Computed values

Within BLYP, monoclinic ZrS₃ (P2₁/m) (remark: it relaxed far from the starting structure; the highest of several in any direction) is found to have a LO phonon frequency at Γ of 500 1/cm.

Within r2SCAN with independent particles and G0W0's gap, at long wavelengths, rock-salt CaS (Fm-3m) (on the r2SCAN structure) is found to have an index of refraction of 2.02 and a Δn of 0.000.

Within HSE06, phenacite-type Ge₃N₄ is found to have a calculated direct band gap of 3.78 eV.

Measurements on OsSb2 (Pnnm) find a band gap of 0.21 eV (powder, 298 K, diffuse reflectance). Within DD-RSH-CAM with spin-orbit coupling, OsSb2 (Pnnm) (on the r2SCAN structure) is found to have a calculated band gap of 0.75 eV.

Experimentally, HgIn2Te4 (I-4) has a band gap of 0.86 eV. defect chalcopyrite HgIn2Te4 (I-4) (on the r2SCAN+rVV10 structure) was studied in DD-r2SCANH with spin-orbit coupling, where its calculated band gap equals 1.15 eV.

In experiments on MgAl2O4 (Fd-3m), the bulk modulus is 196.2 GPa. MgAl₂O₄ spinel was studied in PBE0, where its B_0 equals 202 GPa.

CeCo3B2 (P6/mmm) was studied in revPBE, where its μ_spin(Ce) equals 0.00 μB and its μ_spin(Co) equals 0.00 μB.

As measured, CaSnO3 (Pnma) has a volume of 12.42 Å³/atom (diffraction). Within SCAN, perovskite CaSnO₃ is found to have a V/N of 12.3 A^3/atom.

wolframite-type MnMoO₄ was studied in PBEsol, where its cell parameter a equals 4.630 Å, its unit-cell edge length b equals 5.631 Å, its lattice parameter c equals 4.926 Å and its ∠(a, c) equals 90.58 deg.

Within HSEsol, BaNd2Ti3O10 (P21/m) (remark: it relaxed far from the starting structure) is found to have an optical dielectric constant of 4.55.

In the lab, CuI (F-43m) shows a C44 of 18.2 GPa (sphalerite). γ-CuI (F-43m) was studied in optB86b-vdW, where its second-order elastic constant C33 equals 54.4 GPa, its second-order elastic constant C44 equals 20.6 GPa and its second-order elastic constant C66 equals 20.6 GPa.

Experiment gives YbAs (Fm-3m) a band gap of 0 eV (a metal, no gap). cubic YbAs (Fm-3m) was studied in revTPSS, where its calculated band gap equals 0.00 eV.

Within r2SCAN+rVV10, monoclinic Tl₂Hg₃Se₄ (C2/c) is found to have a formation enthalpy of -0.33 eV/atom.

Within B3LYP, triclinic La₄Cu₆MnS₁₀ (P-1) (remark: in its own antiferromagnetic order) is found to have a magnetic moment per atom of 0.00 μB per atom.

When Cs2HgSn3Se8 (P212121) is measured, the band gap is 1.96 eV (orthorhombic). Cs2HgSn3Se8 (P212121) (on the r2SCAN+rVV10 structure) was studied in r2SCAN+rVV10 with independent particles and HSE06's gap, where absorption reaches 1 per μm, where its calculated E_g,opt equals 1.95 eV.

C14 ZrAl₂ was studied in rVV10, where its V/N equals 17.8 A^3/atom.

In experiments on Te (P3121), the band gap is 0.34 eV (at 10 K, by optical absorption, on a single crystal). trigonal Te (on the r2SCAN+rVV10 structure) was studied in HSE06 with spin-orbit coupling, where its calculated band gap equals 0.38 eV.

In the lab, GaSb (F-43m) shows a C44 of 43.3 GPa (cubic, 298 K). Within HSE06+D3, GaSb is found to have a second-order elastic constant C33 of 94.8 GPa, a second-order elastic constant C44 of 48.5 GPa and a second-order elastic constant C66 of 48.5 GPa.

As measured, V (Im-3m) has a volume of 13.88 Å³/atom (diffraction). Within vdW-DF3-opt2, cubic V (Im-3m) is found to have a V/N of 13.1 A^3/atom.

Experiment gives ZnTa2O6 (Pbcn) a band gap of 4.36 eV. tetragonal ZnTa₂O₆ (P4₂/mnm) was studied in r2SCAN, where its calculated band gap equals 3.45 eV.

Within G0W0 and the Bethe-Salpeter equation, for the lowest exciton, which may be dark or indirect, monoclinic CsLaP₄O₁₂ (P2₁) (on the r2SCAN structure) is found to have a calculated E_g,opt of 8.01 eV.

In experiments on Ti4O7 (P-1), the volume is 10.57 Å³/atom (diffraction). Magnéli phase Ti₄O₇ was studied in optB86b-vdW, where its V/N equals 10.5 A^3/atom.

As measured, NaF (Fm-3m) has a cohesive energy of 3.96 eV per atom (NaCl type). Within r2SCAN, villiaumite (NaF) is found to have an energy required to separate the solid into free neutral atoms of 3.94 eV/atom.

InNbO4 (P2/c) was studied in PBE0, where its formation enthalpy equals -2.35 eV/atom.

BiVO2(SeO3)2 (P21/c) (on the r2SCAN structure) was studied in B3LYP (remark: it relaxed far from the starting structure), where its calculated band gap equals 3.78 eV.

In experiments on Fe2B (I4/mcm), the ordered moment is 1.9 μB (tetragonal CuAl2-type, for Fe). tetragonal Fe₂B (I4/mcm) was studied in PBE, where its μ_spin(Fe) equals 1.87 μB.

Experiment gives CsTbCdSe3 (Cmcm) a band gap of 2.6 eV (single crystal, (001) face). CsTbCdSe3 (Cmcm) was studied in optB86b-vdW (remark: 4f levels left out), where its calculated band gap equals 2.04 eV.

Measurements on BaZrO3 (Pm-3m) find a band gap of 5.3 eV (cubic perovskite). Within HSE06, cubic BaZrO3 (Pm-3m) is found to have a calculated band gap of 4.70 eV.

Experimentally, BaMoO4 (I41/a) has a = 5.585, c = 12.829 Å (powder XRD). scheelite-type BaMoO₄ (I4₁/a) was studied in vdW-DF-cx, where its cell parameter a equals 5.585 Å and its lattice parameter c equals 12.694 Å.

Within HSE06, monoclinic CuCd(SeO₃)₂ (P2₁/c) (on the r2SCAN structure) is found to have a calculated direct band gap of 4.02 eV.

B2 YIr (Pm-3m) was studied in r2SCAN0 (remark: in its own antiferromagnetic order), where its magnetic moment per atom equals 0.00 μB per atom.

As measured, CaZrO3 (Pm-3m) has a volume of 12.99 Å³/atom (diffraction). cubic CaZrO₃ was studied in BLYP, where its V/N equals 14.5 A^3/atom.